compound & symmetry & case & method & remark & result & experiment \\
\hline
BiNbO$_{4}$ & I4$_{1}$/a, no. 88 & - & HSE06 & - & lowest optical phonon at the zone centre (negative if imaginary) 54.90 cm⁻¹ & - \\
La2CuAsS5 & Ima2 & on the lattice of La2CuSbS5 & HSE06 & - & lowest optical phonon at the zone centre (negative if imaginary) -44.89 cm⁻¹ & - \\
RbLiZrF$_{6}$ & P312, no. 149 & - & r2SCAN+D3(BJ)-ATM & - & lowest optical phonon at the zone centre (negative if imaginary) 66.13 cm⁻¹; mean electronic relative permittivity 1.961; long-wavelength refractive index (mean over directions) 1.401; birefringence (extraordinary less ordinary index) -0.019 & - \\
Ba$_{2}$CuAu & P6$_{3}$/mmc, no. 194 & ε_[1$\bar{1}$00] = +0.75%, uniaxial & PBEsol & - & lowest optical phonon at the zone centre (negative if imaginary) 11.93 cm⁻¹ & - \\
BaAu$_{2}$SiTe$_{3}$Se & P1, no. 1 & - & PBEsol & - & lowest optical phonon at the zone centre (negative if imaginary) 22.48 cm⁻¹ & - \\
AuSi & Immm, no. 71 & at the lattice parameters of CuSi & HSE06 & - & lowest optical phonon at the zone centre (negative if imaginary) 37.52 cm⁻¹ & - \\
W3TiRh2 & Fmm2 & - & PBEsol & - & lowest optical phonon at the zone centre (negative if imaginary) -29.39 cm⁻¹ & - \\
Ba$_{2}$Cu$_{3}$S$_{5}$ & Cmmm, no. 65 & - & r2SCAN & - & lowest optical phonon at the zone centre (negative if imaginary) 33.05 cm⁻¹ & - \\
Ge$_{2}$STe & R3m, no. 160 & - & rVV10 & - & lowest optical phonon at the zone centre (negative if imaginary) 58.72 cm⁻¹ & - \\
K2TiTeO6 & Fm-3m & - & LDA+U & - & lowest optical phonon at the zone centre (negative if imaginary) 141.9 cm⁻¹; mean electronic relative permittivity 5.098; long-wavelength refractive index (mean over directions) 2.258; birefringence (extraordinary less ordinary index) 0.000 & - \\
In2Sb2S3Se3 & R3m & -2% biaxial strain in the (0001) plane & PET-OMat-S+D3(BJ) (machine-learned potential) & - & lowest optical phonon at the zone centre (negative if imaginary) 22.52 cm⁻¹ & - \\
In$_{5}$P$_{4}$Sb & I$\bar{4}$m2, no. 119 & - & PET-OMat-S (machine-learned potential) & - & lowest optical phonon at the zone centre (negative if imaginary) 37.43 cm⁻¹; mean lattice thermal conductivity at 300 K 11.96 W/(m K); lattice thermal conductivity across the c axis at 300 K 14.23 W/(m K); mean lattice thermal conductivity at 300 K with a single isotope of each element 12.00 W/(m K) & - \\
In$_{2}$AlBAs$_{4}$ & Amm2, no. 38 & - & PBEsol & - & lowest optical phonon at the zone centre (negative if imaginary) 42.35 cm⁻¹ & - \\
MgAu$_{2}$Al & P4/mmm, no. 123 & - & HSE06 & - & lowest optical phonon at the zone centre (negative if imaginary) 50.70 cm⁻¹ & - \\
TiTaN$_{2}$ & Pmmn, no. 59 & - & PET-OMat-S (machine-learned potential) & - & lowest optical phonon at the zone centre (negative if imaginary) 131.6 cm⁻¹ & - \\
Mg$_{2}$As$_{2}$S$_{4}$BrCl & Cm, no. 8 & - & r2SCAN & - & lowest optical phonon at the zone centre (negative if imaginary) 55.16 cm⁻¹; mean electronic relative permittivity 6.013; long-wavelength refractive index (mean over directions) 2.452 & - \\
chalcopyrite MgSiN$_{2}$ & - & ε_[110] = +3%, uniaxial & r2SCAN & - & lowest optical phonon at the zone centre (negative if imaginary) 283.4 cm⁻¹; mean lattice thermal conductivity at 300 K 55.28 W/(m K); lattice thermal conductivity across the c axis at 300 K 58.70 W/(m K); lattice thermal conductivity along the c axis at 300 K 48.42 W/(m K); mean lattice thermal conductivity at 300 K with a single isotope of each element 58.43 W/(m K) & unstrained MgSiN2 (Pna21): thermal conductivity = 23 W/(m K) (polycrystal, 300 K), thermal conductivity = 23 W/(m K) (ceramic, 300 K) \\
rutile VO2 & P42/mnm & +1.5% biaxial strain in the (110) plane, other dimensions held & HSE06 & doubtful: the result may have an error that comes from the set-up or the analysis & lowest optical phonon at the zone centre (negative if imaginary) -243.5 cm⁻¹ & - \\
PbTiO$_{3}$ & P2$_{1}$/m, no. 11 & +1.5% biaxial strain parallel to (100) & r2SCAN & - & lowest optical phonon at the zone centre (negative if imaginary) 43.24 cm⁻¹; mean electronic relative permittivity 4.935; long-wavelength refractive index (mean over directions) 2.221 & unstrained PbTiO3 (P4mm): electronic permittivity = 7 (300 K); unstrained PbTiO3 (tetragonal, P4mm): refractive index = 2.75 (at 589 nm) \\
ZrRuIrAl & F$\bar{4}$3m, no. 216 & - & PBEsol & - & lowest optical phonon at the zone centre (negative if imaginary) 189.2 cm⁻¹ & - \\
Cd$_{3}$HgS$_{2}$Te$_{2}$ & P3m1, no. 156 & under 6 GPa pressure & HSE06 & - & lowest optical phonon at the zone centre (negative if imaginary) 10.74 cm⁻¹ & - \\
RbLiZnS2 & C2/c & +1.5% biaxial strain in the (100) plane & PBEsol & - & lowest optical phonon at the zone centre (negative if imaginary) 40.73 cm⁻¹; mean electronic relative permittivity 4.447; long-wavelength refractive index (mean over directions) 2.109 & - \\
Cu$_{2}$CdSiO$_{4}$ & C2/m, no. 12 & - & PBEsol & - & lowest optical phonon at the zone centre (negative if imaginary) 87.32 cm⁻¹ & - \\
VRuFe$_{4}$ & F$\bar{4}$3m, no. 216 & at the lattice parameters of TaRuFe$_{4}$ & MACE-MPA-0 (machine-learned potential) & - & lowest optical phonon at the zone centre (negative if imaginary) 106.5 cm⁻¹ & - \\
CuCd2As2O8 & P-1 & - & PBEsol & - & lowest optical phonon at the zone centre (negative if imaginary) 67.81 cm⁻¹ & - \\
In$_{4}$Ga$_{3}$N$_{7}$ & R3m, no. 160 & - & PET-OMAD-S (machine-learned potential) & - & lowest optical phonon at the zone centre (negative if imaginary) 41.98 cm⁻¹; mean lattice thermal conductivity at 300 K 45.62 W/(m K); lattice thermal conductivity across the c axis at 300 K 50.73 W/(m K); lattice thermal conductivity along the c axis at 300 K 35.40 W/(m K); mean lattice thermal conductivity at 300 K with a single isotope of each element 47.03 W/(m K) & - \\
Ca$_{2}$Os$_{2}$Ge$_{2}$C & C2/m, no. 12 & +1.2% [010]/[001] shear strain & PBEsol & - & lowest optical phonon at the zone centre (negative if imaginary) 104.1 cm⁻¹ & - \\
rhombohedral Se & R$\bar{3}$, no. 148 & under 6 GPa pressure & LDA & - & lowest optical phonon at the zone centre (negative if imaginary) 108.1 cm⁻¹ & - \\
Pd$_{3}$PtIn$_{4}$ & Pm, no. 6 & - & PET-MAD-S 1.6 (machine-learned potential) & - & lowest optical phonon at the zone centre (negative if imaginary) 67.07 cm⁻¹ & - \\
RuAl$_{7}$ & P2/m, no. 10 & - & PBEsol & - & lowest optical phonon at the zone centre (negative if imaginary) 106.2 cm⁻¹ & - \\
BaMgF$_{4}$ & Cmcm, no. 63 & - & r2SCAN & - & lowest optical phonon at the zone centre (negative if imaginary) -72.39 cm⁻¹; mean electronic relative permittivity 2.260; long-wavelength refractive index (mean over directions) 1.503 & BaMgF4 (Cmc21): refractive index = 1.4674 (single crystal, greatest principal value) \\
L12 NbRu$_{3}$ & Pm$\bar{3}$m, no. 221 & (111)-plane biaxial strain: -2.4%, cell clamped out of plane & PBEsol & - & lowest optical phonon at the zone centre (negative if imaginary) 159.0 cm⁻¹ & - \\